Computed values

Within r2SCAN, CuInSnS4 (space group I-4, no. 82) (remark: doubtful) is found to have an ε(0) of 10.0.

Within PBEsol, MgBeCd4Se2Te4 (space group C2, no. 5) (remark: doubtful) is found to have an ε(0) of 10.8.

Within r2SCAN, Sr2ZnO2Br2 (space group C2/m, no. 12) (ε_biax = +1% in the (100) plane, all other strains zero) is found to have an ε(0) of 11.6.

2H delafossite YCuO2 (+0.5% (0001) biaxial strain) was studied in r2SCAN, where its ε(0) equals 10.5.

AgCs2GaF6 (space group P-3m1, no. 164) (at the lattice parameters of AgTl2GaF6) was studied in PBEsol, where its ε(0) equals 6.9.

Within PBEsol, CsGeSb (space group P3m1, no. 156) (remark: doubtful) is found to have an ε(0) of 25.5.

Within r2SCAN, wurtzite beryllium oxide (ε_biax = +2% in the (10-10) plane, all other strains zero) is found to have an ε(0) of 7.4. As measured, unstrained BeO (P63mc) has a static permittivity of 7.35 (293 K, dielectric measurement at 2 MHz).

AlGaSe5 (space group I-4, no. 82) (under 1.5 GPa) was studied in PBEsol, where its ε(0) equals 20.9.

CsK3H4S4 (space group R3m) was studied in r2SCAN, where its ε(0) equals 6.9.

Within PBEsol, magnesium telluride (space group F-43m, no. 216) (-0.8% (001) biaxial strain) is found to have an ε(0) of 7.9. Experimentally, unstrained MgTe (β, wurtzite, P63mc) has a static permittivity of 6.1.

Within PBEsol, cesium tetrafluoroaurate (space group Immm, no. 71) is found to have an ε(0) of 6.3.

BaMgAsBr (space group P4/nmm) (-2% biaxial strain in the (110) plane) was studied in PBEsol (remark: doubtful), where its ε(0) equals 15.9.